DFT results

r²SCAN gives tetragonal TaIrCo2 (space group P4/mmm) a lowest q = 0 optical phonon frequency ν_opt (minus sign if imaginary) of 128.1 cm⁻¹.

PET-MAD-S 1.6 (machine-learned potential) predicts that monoclinic NbVO5 (space group Cm) (-3.6% biaxial strain in the (001) plane, other dimensions held) has a total energy per atom referenced to zero strain of 42.16 meV atom⁻¹ and an avg. in-plane stress (+ = tension) of -15.08 GPa.

GGA-PBE gives orthorhombic ordered Sn0.25Ge0.25Si0.5O2 (space group Cmm2) a harmonic average of the effective mass of holes over crystal directions of 1.430 m_0.

GGA-PBE predicts that orthorhombic Zn2CdO3 (space group Cmc21) has a volume of 13.7 Å^3/atom.

r2SCAN+rVV10 gives δ-TiN a D(E) averaged from about 0.4 eV below to about 0.4 eV above E_F of 0.400 states/eV per atom.

MACE-MPA-0 (machine-learned potential) gives tetragonal YSc4AlN6 (space group P4mm) (-1% biaxial strain in the (001) plane) a total energy per atom referenced to zero strain of 1.351 meV atom⁻¹ and an avg. in-plane stress (+ = tension) of -2.327 GPa.

GGA-PBE predicts that wurtzite InAs (space group P63mc) (-4.5% biaxial strain in the (0001) plane) has a calculated energy band gap of 0.00 eV. As measured, InAs (wurtzite, P63mc) has a band gap of 0.44 eV (nanostructure, 300 K, polarized photocurrent spectroscopy).

rigid-ion Morse (force field) gives monoclinic ordered Ba0.5Sr0.5TiO3 (space group Cm) (+1.6% biaxial strain in the (010) plane) (remark: doubtful) a volume of 12.7 Å^3/atom.

r²SCAN predicts that monoclinic SrZrNi4P4 (space group C2/m) (-1.5% biaxial strain in the (100) plane) has a D(E) averaged from about 0.2 eV below to about 0.2 eV above E_F of 0.298 states/eV per atom.

GGA-PBEsol predicts that Ca2TiSnO6 (space group Fm-3m) (on the lattice of Sr2TiSnO6) (remark: doubtful) has an electron band mass of 2.14 m_0.

GGA-PBEsol gives fluorite-type PtAl2 (space group Fm-3m) a crystal density of 8.071 g/cm^3, a ⟨d_NN⟩ of 2.553 Å, a lattice constant a of 5.896 Å and a mean distance d_avg of the 8 nearest atoms from the Pt site of 2.553 Å. In experiments on it, the density is 7.963 g/cm³ (X-ray) and a = 5.91 Å (fluorite, 298 K).

HSE06@PBE gives monoclinic Ge2SiN4 (space group P21/m) (+0.8% biaxial strain in the (001) plane) a calculated energy band gap of 4.51 eV.

GGA-PBE gives orthorhombic SnC2O6 (space group C222) an electron band mass of 0.64 m_0.

r²SCAN gives tetragonal LaTaO4 (space group P-4m2) a calculated energy band gap of 2.38 eV.

RPBE gives tetragonal Li2Be2CS (space group P4mm) (remark: doubtful: it includes the strain energy of another functional's geometry) an E_form of -0.40 eV/atom.

rev-vdW-DF2 gives chalcopyrite AgAlTe2 (+1.6% biaxial strain in the (001) plane, other dimensions held) an electron band mass of 0.09 m_0.

LDA gives hexagonal SbB2N3 (space group P-6m2) (on the lattice of AlB2N3) (remark: doubtful) a D(E) averaged from about 0.4 eV below to about 0.4 eV above E_F of 0.272 states/eV per atom.

GGA-PBE predicts that hexagonal CuO (space group P63/mmc) (at 1 GPa) (remark: doubtful) has a D(E) averaged from about 0.4 eV below to about 0.4 eV above E_F of 0.869 states/eV per atom.

MACE-MPA-0 (machine-learned potential) gives rhombohedral ordered Sn0.3Ge0.6Si0.1 (space group R3m) (+0.5% biaxial strain in the (0001) plane) a volume of 26.6 Å^3/atom.

GGA-PBE gives L10 FePd a magnetic moment of 1.62 μB per atom. In experiments on Fe0.5Pd0.5 (alloy, Fm-3m), the saturation moment per atom is 1.604 μB.

PBE+D3 gives rhombohedral Bi2TeI (space group R-3m) (-3.6% biaxial strain in the (0001) plane, other dimensions held) a total energy per atom referenced to zero strain of 22.55 meV atom⁻¹ and an avg. in-plane stress (+ = tension) of -2.817 GPa.

GW (G0W0 from PBEsol) predicts that W2SeTe3 (space group P3m1) (+2.4% biaxial strain in the (0001) plane) has a calculated energy band gap of 0.68 eV.

GW (G0W0 from PBE) gives rock-salt SrS (space group Fm-3m) a calculated energy band gap of 3.95 eV. In experiments on it, the band gap is 4.1 eV (298 K).

LDA predicts that trigonal ordered Zr0.5Ti0.5Mo2N3 (space group P-3m1) (+2.25% biaxial strain in the (0001) plane) has a D(E) averaged from about 0.4 eV below to about 0.4 eV above E_F of 0.399 states/eV per atom.

rev-vdW-DF2 predicts that an isolated sheet of ZrSnSe4 (on the lattice of VSnSe4) has a vacuum work function of 5.86 eV.

rSCAN predicts that hexagonal ZrSiC2 (space group P-6m2) has a D(E) averaged from about 0.2 eV below to about 0.2 eV above E_F of 0.150 states/eV per atom.

r2SCAN+rVV10 predicts that trigonal WCrS2Se2 (space group P3m1) (remark: doubtful: the gap is so narrow that the bands may be crossed or inverted) has a calculated E_g (direct) of 0.536 eV.

PET-OMat-S (machine-learned potential) gives monoclinic ordered Co3As0.5P0.5 (space group C2) (remark: without LO-TO splitting) an ω_max(Γ) of 391 cm⁻¹.

HSE06@PBE gives trigonal In2AlP3 (space group P3m1) a calculated E_g (direct) of 1.973 eV.

GGA-PBEsol gives cubic ZrS2 (space group Fm-3m) a crystal density of 4.353 g/cm^3, a ⟨d_NN⟩ of 2.680 Å, a lattice constant a of 6.189 Å and a mean distance d_avg of the 4 nearest atoms from the S site of 2.680 Å. Experimentally, ZrS2 (P-3m1) has a density of 3.82 g/cm³ (pycnometry).

optB88-vdW gives orthorhombic ordered Mg0.75Zn0.25O (space group Cmmm) a volume of 9.7 Å^3/atom.

PET-OMat-S (machine-learned potential) gives monoclinic GeSi2O6 (space group C2) (+1% biaxial strain in the (001) plane) a volume of 13.9 Å^3/atom.